DFT results

InGa2P3 (10-10) [P6_3mc], 3.4 Å film by HSE06@PBE => calculated band gap 2.8 eV
InSc2N3 (10-10) [P-3m1], 11.2 Å film by DFT (PBE) => calculated band gap 0.3 eV
BiSbS2Te, atomically thin sheet by HSE06@PBE => calculated band gap 1.7 eV
AlBNP [P3m1], (11-20) surface, 6.3 Å film by HSE06@PBE => calculated band gap 2.8 eV
Ba3NBi [P63/mmc] by AM05 => calculated band gap 0.6 eV
GaAlO3 (0001) [R-3], 13.4 Å film by DFT-LDA => calculated band gap 3.5 eV; vs observed: GaAlO3 (alloy, R-3c): band gap 6.45 eV (film, XPS energy-loss onset)
AlBN2 [P3m1], (11-20) surface, 7.1 Å film by HSE06 hybrid DFT => calculated band gap 3.6 eV
Ga3AlSb4 [Cm] by PBE+D4 => calculated band gap 0.3 eV
W2Mo, (001) film, about 14 Å thick by DFT (PBE) => calculated band gap 0.0 eV
CuPt-ordered In2PAs [R3m], (11-20) surface, 6.3 Å film by DFT (PBEsol) => calculated band gap 0.4 eV
TaMnGe4 [C2/m] by DFT (PBE) => calculated band gap 0.0 eV
In2S3 [R-3c], (0001) surface, 8.8 Å film by PBE0@PBE => calculated band gap 3.4 eV; vs observed: bulk In2S3 (I41/amd): band gap 2.12 eV (powder, optical characterisation)
Mg4Ge2SnSiN8 [P1] by HSE06@PBE => calculated band gap 3.7 eV
SiSn [Imm2], (100) surface, 4.2 Å film, hydrogen-capped by r2SCAN meta-GGA => calculated band gap 2.1 eV
K2TaNbO6 [Fm-3m] by HSE06 hybrid DFT => calculated band gap 3.2 eV; vs observed: KTa0.5Nb0.5O3 (alloy): band gap 3.6 eV
ferroelectric lithium tantalate (11-20), 7.7 Å film by PBE0@PBE => calculated band gap 5.7 eV; vs observed: bulk LiTaO3 (R3c): band gap 4.7 eV
B3 zinc oxide by DFT-LDA => calculated band gap 0.6 eV; vs observed: band gap 3.27 eV (zinc blende)
CuPt-ordered AlGaAs2 (11-20) [R3m], 6.0 Å film by DFT (PBEsol) => calculated band gap 0.2 eV
zinc-blende mercury sulfide by vdW-DF-cx => calculated band gap 0.0 eV; vs observed: HgS (F-43m): optical gap 0.54 eV (film, absorption edge from transmission and reflection)
bismuth telluride [R-3m], atomically thin sheet, 1 layer by HSE06+D3(BJ) => calculated band gap 1.5 eV; vs observed: Bi2Te3 (R-3m): band gap 0.1 eV (film, 2 layers, Scanning tunnelling spectroscopy)
Pb4SnSe5 [I4/mmm], (100) surface, 4.3 Å film by HSE06 hybrid DFT => calculated band gap 1.9 eV
GeSi3 (100) [Pmn2_1], 3.9 Å film, hydrogen-capped by SCAN => calculated band gap 3.2 eV
ilmenite-type magnesium metagermanate (11-20), 9.8 Å film by DFT (PBE) => calculated band gap 2.8 eV; vs observed: bulk MgGeO3 (Pbca): optical gap 5.68 eV (polycrystal, 295 K, diffuse reflectance)
TiCo2Mn [Fm-3m], (110) surface, 8.0 Å film by r2SCAN meta-GGA (remark: doubtful) => calculated band gap 0.0 eV
BN [P-6m2] by HSE06@PBE => calculated band gap 5.6 eV; vs observed: optical gap 6.04 eV (deep-UV cryogenic micro-photoluminescence of the exciton)
In5As2Sb3 [R3m], (11-20) surface, 9.0 Å film by HSE06 hybrid DFT => calculated band gap 1.3 eV; vs observed: bulk InAs0.4Sb0.6 (alloy, F-43m): optical gap 0.1 eV (298 K, approximate composition of gap minimum; may be raised by Moss-Burstein shift, optical absorption)
WMoSSe3 [Pmn2_1] by HSE06 hybrid DFT => calculated band gap 1.3 eV
GeSiO4 (010) [Cmmm], 12.3 Å film by HSE06 hybrid DFT => calculated band gap 3.9 eV
In3Ga5Se8 [Cm] by PBE0@PBE => calculated band gap 1.8 eV
Cu3Zn2 [Immm] by DFT (PBE) => calculated band gap 0.0 eV
HfSn2SSe5 [Cm] by r2SCAN+D3(BJ) => calculated band gap 0.6 eV
LuLa [P-6m2] by revPBE+D3(BJ) => calculated band gap 0.0 eV